DFT results

La2Pt3AuSi4 (space group No. 5), germanium-for-silicon substitution (site 1 of 2), 1 in every 12 substituted | PBE (remark: doubtful: it includes the strain energy of another functional's geometry) | substitution energy E_sub 0.36 eV
TiSnO4, (010) film, about 10 Å thick ({110} on the underlying tetragonal axes) | revPBE | theoretical lowest direct bandgap 1.358 eV
Zn3S2Se (010) (space group No. 9), 17.2 Å thick film | PBE+D3 | ionisation energy 5.84 eV
ZrSnS4 (space group No. 10), two-dimensional (2D) nanosheet, 1 ML | HSE06 | conduction band minimum below the vacuum level 6.13 eV
cubic antiperovskite Ca3GeO (space group Pm-3m) | PBEsol | mean atomic volume 20.5 A^3/atom; vs experimental value: volume = 21.14 Å³/atom (diffraction)
alpha-MoSi2 (space group I4/mmm), Ta substituting for Mo, 11.1% Ta | PBE | DOS within ~0.4 eV of EF 0.182 states/eV per atom
Pt2Si3 (space group P63/mmc), (0001) surface, 6.0 Å film | rSCAN (remark: doubtful: it includes the strain energy of another functional's geometry) | surface energy 1.23 J/m²
SnGe (space group P63mc), Al substituting for Sn, 1 in 18 | MACE-MPA-0 (machine-learned potential) | substitution energy E_sub 0.11 eV
Mg5ZnO6 (space group C2/m), neutral Mg vacancy (site 2 of 3), 36-atom cell, from the pure elements | PBE | formation enthalpy 7.49 eV
RbMgBO3 (space group No. 194), germanium-for-boron substitution, 1 in every 6 substituted | r2SCAN | lattice constant a 5.407 Å | c-axis lattice parameter 5.794 Å | doped-site bond distance d_avg, averaged over the 3 nearest neighbours 1.779 Å | volumetric strain based on volume per atom 5.300 %
Pt3Au2Cu, slab model of the (100) surface, ≈9-Å-thick layer with the outermost Au substituted by In, indices in the ordered crystal's lattice basis | PBE | mean distance to the closest neighbouring atom 2.688 Å | height difference Δz between the highest and lowest atoms 7.500 Å | substituent–host NN distance in the slab 2.833 Å
RhCoNi3 (space group Imm2) | PBE | DOS within ~0.4 eV of EF 1.281 states/eV per atom | spin polarisation near the Fermi level -48.11 % | maximum atom-resolved spin moment 1.807 μ_B